DFT results

compound, space group, case, method, remark, result, measured
trigonal Mg2Al2Se5, "P-3m1, #164", (0001) facet, r2SCAN+rVV10, -, electron affinity (semilocal DFT) 3.48 eV; ionisation potential from a semi-local functional 5.21 eV, -
monoclinic LaSb3O9, "P2_1/m, #11", -, r²SCAN, -, EST (hole) 0.991 eV; ε_STH − ε_VBM 2.08 eV, -
triclinic cadmium orthoborate, "P-1, #2", -, HSE06, -, calculated electronic band gap 3.4 eV, -
monoclinic Na2GeSe3, "P2_1/c, #14", start: r²SCAN, G₀W₀@r2SCAN, -, "min. Eg^dir (G0W0, r2SCAN start) 3.32 eV; lowest direct bandgap relative to the fundamental bandgap (one-shot GW from r2SCAN) 0.00 eV", band gap = 2.6 eV (absorption edge in optical transmission)
KC3O4N3, C2/c, B on C's site, "r2SCAN+rVV10, against HSE06's band edges", -, "acceptor transition level of the dopant relative to the valence-band maximum 2.57 eV; trap depth of the deepest defect level, relative to the nearest band edge 1.75 eV", -
rhombohedral Hf2Te3, "R-3, #148", (0001) facet, r2SCAN+rVV10, -, surface energy γ 0.8 J m⁻², -
tetragonal LaIrSi3, "I4mm, #107", (110) facet, r²SCAN, -, surface energy γ 1.4 J m⁻², -
triclinic Mn6Ga29, "P-1, #2", (01-1) facet, r²SCAN, "on the first side of (01−1), N next to Ga and Mn, H to Mn", "r2SCAN activation energy for dissociation of adsorbed NH3 1.14 eV; r²SCAN barrier height Eb for dissociative chemisorption of gaseous NH3 0.24 eV; final-state energy for NH3 dissociation onto adjacent sites (r2SCAN) -1.02 eV; ETS(NH3 dissociation, r²SCAN) 0.236 eV", -
rhombohedral K4SrI6, "R-3c, #167", -, r2SCAN+rVV10, -, volume 43 A^3/atom, -
cubic gallium monophosphide, -, -, r²SCAN, -, crystallographic density Dx 4.13 g/cm³; E_compound − E_competing phases -465 meV/atom, "density = 4.1297 g/cm³ (single crystal, 300 K)"
CdAlSbTe, R3m, -, r2SCAN+rVV10, -, crystallographic density Dx 5.09 g/cm³; E_compound − E_competing phases 15 meV/atom; atomization energy per atom 2.94 eV per atom, -
orthorhombic ScOsB2, "Pnma, #62", -, r²SCAN, -, volume 11 A^3/atom, -
NaCl-type tin monoarsenide, -, -, r²SCAN, -, crystallographic density Dx 6.77 g/cm³; E_compound − E_competing phases 29 meV/atom; atomization energy per atom 3.11 eV per atom; DOS at the Fermi level 0.31 per eV per atom, -
rhombohedral Ba12CaAu7, "R-3, #148", (11-20) facet, RPBE, "on (11−20), next to Ba", RPBE dissociative adsorption energy of H2 (adjacent fragments) -0.44 eV, -
As4S5, P21/m, -, HSE06, -, calculated electronic band gap 2.5 eV, -
orthorhombic MgMnTe2, "Pna2_1, #33", -, r2SCAN+rVV10, -, maximum magnetic moment on an individual atom 4.36 μ_B; saturation magnetisation μ_0M_s 0.00 T; energy advantage of parallel spin alignment over the best alternative arrangement -54 meV per magnetic atom, -
Ge3F8, P21/c, Se on Ge's site, the study of a defect in HSE06 (with r2SCAN+rVV10's lattice and size correction), -, "depth of the defect donor level from the conduction band edge (HSE06 hybrid functional) 3.79 eV; acceptor transition level of the defect above the valence band maximum (HSE06) 2.94 eV; distance of the deepest charge transition level from the closer band edge, calculated with HSE06 2.94 eV", -
cubic LaPt3Se4, "Pm-3n, #223", -, r²SCAN, -, crystallographic density Dx 9.85 g/cm³; E_compound − E_competing phases 84 meV/atom; atomization energy per atom 4.80 eV per atom; DOS at the Fermi level 0.40 per eV per atom, -
monoclinic Mg3Fe3(AsO4)4, "P2_1/c, #14", -, r2SCAN+U, -, ΔEf -1.9 eV per atom, -
pyrochlore Lu2Pt2O7, -, -, "derived from HSE06, and from the study of doping limits (r2SCAN, against HSE06's band edges)", -, energy difference between the n-type and p-type doping limits 4.10 eV, -
tetragonal Cd3BeS4, "I-42m, #121", -, r2SCAN+rVV10, -, elongation of the crystal's equilibrium form 1; Wulff shape flatness 1.04; largest {hkl} Wulff area fraction 69 %; average surface energy of the equilibrium crystal shape 0.61 J m⁻²; formation energy E_f of 5 nm NPs -0.761 eV per atom; equilibrium crystal shape (ECS) sphericity Ψ 0.904, -
In3MoO7, P21, -, r2SCAN+U, -, ΔEf -1.9 eV per atom, -
orthorhombic NiIrGe2, "Pmn2_1, #31", -, r²SCAN, -, incompressibility 170 GPa, -
rhombohedral Ba3Sr4O7, "R-3m, #166", -, r²SCAN, -, calculated electronic band gap 3.1 eV, -
trigonal Pb5Bi2Se8, "P-3m1, #164", -, G0W0 with spin-orbit coupling, -, calculated electronic band gap 0.5 eV, -
tetragonal RbPt4Si4, "I4/m, #87", (110) facet, r²SCAN, -, surface energy γ 0.9 J m⁻², -
monoclinic Hf2NbC2, "C2/m, #12", -, r²SCAN, -, shear modulus G 110 GPa; Young modulus 279 GPa, -
BaZn2V2O8, P-3, -, r2SCAN+U, -, crystallographic density Dx 3.80 g/cm³; E_compound − E_competing phases 1 meV/atom, -
sigma-phase Ta11Al4, -, (221) facet, r²SCAN, -, surface energy γ 2.5 J m⁻², -
monoclinic AgCuSiTe3, "P2_1/m, #11", -, r2SCAN+rVV10, -, shear modulus G 22 GPa; Young modulus 58 GPa, -
tetragonal AgZn2AlSe4, "I-42m, #121", -, DD-r2SCANH with spin-orbit coupling, -, calculated electronic band gap 2.5 eV, -
tetragonal Sr2MnO4, "I4/mmm, #139", -, r2SCAN+U, -, elongation of the crystal's equilibrium form 1; Wulff shape flatness 1.597; largest {hkl} Wulff area fraction 45 %; average surface energy of the equilibrium crystal shape 0.96 J m⁻²; formation energy E_f of 5 nm NPs -2.632 eV per atom; equilibrium crystal shape (ECS) sphericity Ψ 0.85, -